DFT results

fluorite-type SrCl2 (space group Fm-3m), at 0.5 GPa | PET-OMAD-S (machine-learned potential) | shear modulus (Hill average): 15.06 GPa | Young's modulus (Hill average): 39.92 GPa | elastic constant C11: 73.14 GPa | elastic constant C12: 20.70 GPa | elastic constant C44: 10.20 GPa | Poisson's ratio (Hill average): 0.326; vs experimental value: SrCl2 (Fm-3m) at ambient pressure: C12 = 17.3 GPa (195 K, ultrasonic pulse echo), C44 = 9.72 GPa, Poisson's ratio = 0.292; SrCl2 (fluorite, Fm-3m) at ambient pressure: shear modulus = 14.41 GPa (single crystal, 298 K, isotropic Hill average from single-crystal elastic constants, Brillouin scattering), C11 = 68 GPa (single crystal, 300 K, ultrasonic)
Sr2ZnN2 (space group I4/mmm) | r2SCAN meta-GGA | volume: 19.1 Å³/atom; vs experimental value: volume = 19.24 Å³/atom (diffraction)
L12 Pt3Sc | optB88-vdW | volume: 16.1 Å³/atom; vs experimental value: volume = 15.50 Å³/atom (diffraction)
rock-salt tin telluride | GGA-PBEsol | lattice constant a: 6.279 Å | density: 6.607 g/cm³ | mean distance to the nearest neighbour: 3.140 Å | mean distance from Sn to its 6 nearest neighbours: 3.140 Å; vs experimental value: a = 6.313 Å (300 K), density = 6.45 g/cm³ (cubic)
chalcopyrite lithium indium telluride (space group #122) | PET-OMAD-S (machine-learned potential) | elastic constant C44: 16.00 GPa | Poisson's ratio (Hill average): 0.307 | longitudinal speed of sound in a polycrystal: 2.974 km/s | transverse speed of sound in a polycrystal: 1.571 km/s | elastic Debye temperature: 164.0 K
NbTa2B6 (space group #166) | rSCAN | volume: 9.2 Å³/atom
chalcopyrite silver indium selenide | GGA-PBEsol | lowest optical phonon at the zone centre (negative if imaginary): 25.43 cm⁻¹
B2 rubidium chloride, in the CsCl lattice | GW (G0W0 from PBE) | theoretical band gap: 7.29 eV; vs experimental value: unstrained RbCl (NaCl type, Fm-3m): band gap = 8.2 eV
HgSnS2 (space group #115) | GGA-PBEsol | theoretical band gap: 0.00 eV
c-boron nitride, 6 GPa | RPBE | mean electron mass: 0.39 m_e
L12 AuAg3 | r2SCAN meta-GGA (remark: doubtful) | density of states within about 0.2 eV of the Fermi level: 0.293 states/eV per atom | mean Fermi velocity: 10.95 10⁵ m/s
B3 zinc oxide, +1.2% uniaxial deformation along [110] | GGA-PBEsol | volume: 11.8 Å³/atom; vs experimental value: unstrained ZnO (P63mc): volume = 11.90 Å³/atom (293 K, diffraction)
ordered Sc0.5Al0.5N (space group #160), -0.8% uniaxial deformation along [1-100] | DFT-LDA | theoretical band gap: 2.91 eV
AlBNAs (space group #160), under biaxial strain of -3% in the (0001) plane | PBEsol on HSE06 bands + spin-orbit coupling (remark: doubtful) | hole mobility at 300 K (mean over directions): 293.1 cm²/(V s) | hole mobility at 300 K (in the strained plane, on average): 427.0 cm²/(V s) | hole mobility at 300 K (normal to the strained plane): 25.29 cm²/(V s)
ordered In0.5Ga0.5N (space group #115), +2% biaxial strain parallel to (110), zero out-of-plane strain | GFN1-xTB (tight binding) | energy relative to the unstrained cell: 6.843 meV/atom | mean in-plane stress, positive in tension: 3.541 GPa
HgAl2Se4 (space group I-4), on the lattice of HgAl2S4 | GGA-PBE | theoretical smallest direct gap: 1.650 eV
ordered Cs0.25Rb0.75F (space group #221) | DFT-LDA (remark: doubtful) | hole mass (harmonic mean over directions): 1.343 m_e
wurtzite BeO (space group P63mc), at 5 GPa | HSE03 | theoretical band gap: 9.50 eV; vs experimental value: BeO (wurtzite, P63mc) at ambient pressure: band gap = 10.6 eV
Nb2AlC MAX phase (space group P63/mmc) | r2SCAN meta-GGA | energy of formation: -0.63 eV/atom
B2 ScPt (space group Pm-3m) | r2SCAN meta-GGA (remark: doubtful) | mean Fermi velocity: 7.678 10⁵ m/s
Cd2MgTe3 (space group #119) | GGA-PBEsol | theoretical smallest direct gap: 1.154 eV
half-Heusler AlLiSi, +2% biaxial strain parallel to (110), zero out-of-plane strain | MACE-MPA-0 (machine-learned potential) | energy relative to the unstrained cell: 6.427 meV/atom | mean in-plane stress, positive in tension: 2.847 GPa
α-hafnium | PET-OMAD-S (machine-learned potential) | shear modulus (Hill average): 45.24 GPa | Young's modulus (Hill average): 117.1 GPa | elastic constant C11: 154.2 GPa | elastic constant C12: 62.71 GPa | elastic constant C13: 61.53 GPa | elastic constant C33: 175.7 GPa; vs experimental value: shear modulus = 55.8 GPa (polycrystal, 293 K), Young's modulus = 138 GPa (hexagonal, 298 K), C11 = 188.1 GPa (hexagonal, single crystal, 298 K), C12 = 77.2 GPa (single crystal, 300 K), C13 = 66.1 GPa (single crystal, 300 K), C33 = 196.9 GPa (single crystal, 298 K)
AlB2-type yttrium diboride (space group #191) | GGA-PBE | volume: 12.1 Å³/atom; vs experimental value: volume = 12.12 Å³/atom (diffraction)